{"formula": "rhombohedral LaSc2LuO6", "sg": "R32", "xc": "DFT-PBE", "calculated E_g (direct) [eV]": 3.773}
{"formula": "hexagonal InGa2N3", "sg": "P63mc", "case": "+3% [11-20] uniaxial strain", "xc": "GLLB-SC", "calculated E_g (direct) [eV]": 1.258}
{"formula": "trigonal WMoS2Te2", "sg": "P3m1", "xc": "optB88-vdW", "remark": "doubtful: the gap is so narrow that the bands may be crossed or inverted", "calculated E_g (direct) [eV]": 1.196}
{"formula": "MgZnO2", "sg": "Pmc21", "case": "+3% shear strain between [001] and [100]", "xc": "HSE06@PBE", "calculated E_g (direct) [eV]": 3.828, "experiment": "MgZnO2 (alloy, P63mc): band gap = 4.5 eV (film)"}
{"formula": "trigonal hafnium disulfide", "sg": "P-3m1", "case": "cell parameters taken from HfSe2", "xc": "DFT-r2SCAN", "calculated E_g (direct) [eV]": 2.294}
{"formula": "La3Ti2N3O4", "sg": "Immm", "xc": "HSE03", "calculated E_g (direct) [eV]": 1.938}
{"formula": "Ba2YInSe5", "sg": "Cmc21", "case": "+1% biaxial strain in the (001) plane", "xc": "GLLB-SC", "calculated E_g (direct) [eV]": 2.331, "experiment": "unstrained Ba2YInSe5 (Cmc21): band gap = 2.31 eV (powder, diffuse reflectance)"}
{"formula": "trigonal Al3As2Sb", "sg": "P3m1", "xc": "PW91", "calculated E_g (direct) [eV]": 0.753}